| Compound | Space group | Case | Theory | Remark | Result | expt. |
|---|---|---|---|---|---|---|
| pyrophanite (manganese titanate) | - | keeping the ZnTiO3 lattice | HSEsol | - | maximum spin magnetic moment on a single atom 4.497 μ_B | unstrained MnTiO3 (I, R-3): ordered moment 4.55 μB (for Mn, neutron diffraction) |
| PbZn5SeTe5 | P3m1 | - | PET-MAD-S 1.6 (machine-learned potential) | without LO-TO splitting | highest-frequency Γ mode without LO–TO splitting 206 cm⁻¹ | - |
| ordered Ge0.25Si0.75O2 | P3m1 | - | DFT (PBE) | - | CBM effective mass 0.58 m_0 | - |
| CsCl-type AgLa | Pm-3m | - | DFT (r2SCAN) | - | mean density of states in a window of roughly ±0.2 eV centred on EF 0.837 states/eV per atom; mean Fermi velocity ⟨vF⟩ 5.341 10⁵ m/s | - |
| zinc metatitanate | Pm-3m | P = 3 GPa | DFT (PBE) | - | lattice parameter along the a axis 3.822 angstrom; ρ_calc 4.797 g cm⁻³; ⟨dNN⟩ 2.069 angstrom; mean distance between the zinc site and the 12 closest atoms 2.702 angstrom | ZnTiO3 (R-3) at ambient pressure: density 5.12 g/cm³ (298 K) |
| InGaSe3 | P63/mmc | - | SevenNet-0 (machine-learned potential) | - | C44 20.68 GPa | - |
| B1 yttrium nitride | - | - | DFT (PBEsol) | doubtful: the gap is so narrow that the bands may be crossed or inverted | calculated Eg 0.08 eV | band gap 1.5 eV |
| CdMg2O3 | Immm | (001)-plane biaxial strain: +1.5% | optB88-vdW | - | CBM effective mass 0.25 m_0 | - |
| Hf3Si3N8 | R-3m | - | DFT (PBE) | - | ρ_calc 7.907 g cm⁻³; ⟨dNN⟩ 1.983 angstrom; lattice parameter along the a axis 5.920 angstrom; c-axis length 15.19 angstrom; avg. 1NN shell distance (Hf site) 2.101 angstrom | - |
| GaInCdSe4 | I-4 | (110)-plane biaxial strain: -1.5% | HSE06@PBE | - | calculated Eg 1.90 eV | - |
| NbTi2HfN4 | P2/m | P = 4 GPa | PW91 | - | mean atomic volume 10.4 Å3/atom | - |
| Ni2In-type SnMn2 | - | - | revTPSS | doubtful | mean density of states in a window of roughly ±0.2 eV centred on EF 0.540 states/eV per atom | - |
| Ir2Se3 | Pbcn | +1.5% biaxial strain in the (001) plane | SevenNet-0 (machine-learned potential) | - | ΔE vs. the undeformed cell 3.773 meV per atom; mean in-plane normal stress in the tension-positive convention 2.111 GPa | - |
| ZrNbBa2O6 | P4/mmm | - | SevenNet-0 (machine-learned potential) | - | mean atomic volume 14.9 Å3/atom | - |
| zincblende mercury selenide | F-43m | (111)-plane biaxial strain: +1.2% | PBEsol+D3(BJ)-ATM | without LO-TO splitting | highest-frequency Γ mode without LO–TO splitting 129 cm⁻¹ | unstrained HgSe (F-43m): highest zone-centre phonon 133 cm⁻¹ (90 K, Raman scattering) |
| IrCuAl2 | P4/mmm | at 8 GPa | DFT (PBEsol) | - | mean density of states in a window of roughly ±0.2 eV centred on EF 0.256 states/eV per atom; mean Fermi velocity ⟨vF⟩ 7.224 10⁵ m/s | - |
| Ti2Ru4IrAl3 | P4mm | - | DFT (r2SCAN) | - | calculated Eg 0.00 eV | - |
| SnTiMg2O6 | R3 | (10-10)-plane biaxial strain: -1.2% | DFT (PBEsol) | - | hole effective mass (harmonic mean over directions) 1.764 m_0; ΔE vs. the undeformed cell 2.942 meV per atom; mean in-plane normal stress in the tension-positive convention -3.375 GPa | - |
| LaGdSiP9 | P21/m | - | PBE+U | - | maximum spin magnetic moment on a single atom 6.920 μ_B | - |
| Al3GaZn2O8 | Cm | uniaxial strain ε = +2% along [010] | DFT (PBEsol) | - | lattice parameter along the a axis 17.09 angstrom; lattice parameter b 3.152 angstrom; c-axis length 5.292 angstrom; ρ_calc 4.799 g cm⁻³; ⟨dNN⟩ 1.901 angstrom; minimum distance from Zn to its nearest neighbors 1.947 angstrom | - |
| Hf3ZrTi2N6 | Pm | -1.5% biaxial strain in the (001) plane | PET-OMAD-S (machine-learned potential) | - | mean atomic volume 10.6 Å3/atom | - |
| Hg2PF | R3m | - | DFT (PBEsol) | - | mean density of states in a window of roughly ±0.2 eV centred on EF 0.215 states/eV per atom | - |
| MoPdTe4 | P-3m1 | - | DFT (LDA) | - | mean density of states in a window of roughly ±0.2 eV centred on EF 0.667 states/eV per atom | - |
| 2H-gallium phosphide | - | - | DFT (PBE) | - | isotropic shear modulus μ (Hill approximation) 50.11 GPa; Young's modulus E in the Hill approximation 123.4 GPa; C11 149.6 GPa; C12 46.89 GPa; C13 30.52 GPa | GaP (F-43m): shear modulus 55.3 GPa (isotropic average of measured elastic constants), Young's modulus 140 GPa |
| AgCo | R-3m | - | optB88-vdW | doubtful: it includes the strain energy of another functional's geometry | heat of formation 0.47 eV atom⁻¹ | - |
| Fe5Pd | P-6m2 | - | DFT (PBE) | doubtful | mean density of states in a window of roughly ±0.2 eV centred on EF 1.379 states/eV per atom; spin polarization P close to the Fermi level 14.40 %; maximum spin magnetic moment on a single atom 2.257 μ_B | - |
| Pb4SnS4Te | R3m | +3% uniaxial strain along [010] | DFT (PBEsol) | - | c-axis length 51.07 angstrom; ρ_calc 7.420 g cm⁻³; ⟨dNN⟩ 2.940 angstrom; minimum distance from S to its nearest neighbors 2.847 angstrom; largest S–ligand distance in the first coordination shell 2.989 angstrom; strain averaged over the two transverse directions -1.008 % | - |
| InCuAg2 | P3m1 | - | PET-MAD-S 1.6 (machine-learned potential) | - | heat of formation 0.11 eV atom⁻¹ | - |
| ordered CdS0.6Se0.4 | Cm | (001)-plane biaxial strain: -3% | DFT (PBE) | - | largest Cd–ligand distance in the first coordination shell 2.668 angstrom; out-of-plane strain normal to (001) 3.609 % | - |
| KLiTa2O6 | R32 | at 1.5 GPa | LAK | - | calculated smallest valence-to-conduction band gap at the same k-point 3.335 eV | - |
| ordered In0.5Ga0.5P | Pmc21 | ordering with Pm symmetry, 67% of pairs unlike | SevenNet-0+D3(BJ) (machine-learned potential) | - | mean atomic volume 22.6 Å3/atom | - |
| HgY | Pm-3m | - | PET-OMAD-S (machine-learned potential) | - | isotropic shear modulus μ (Hill approximation) 26.66 GPa; Young's modulus E in the Hill approximation 70.63 GPa; C11 90.44 GPa; C12 55.45 GPa; C44 35.36 GPa; Poisson's ratio (Hill) 0.325 | - |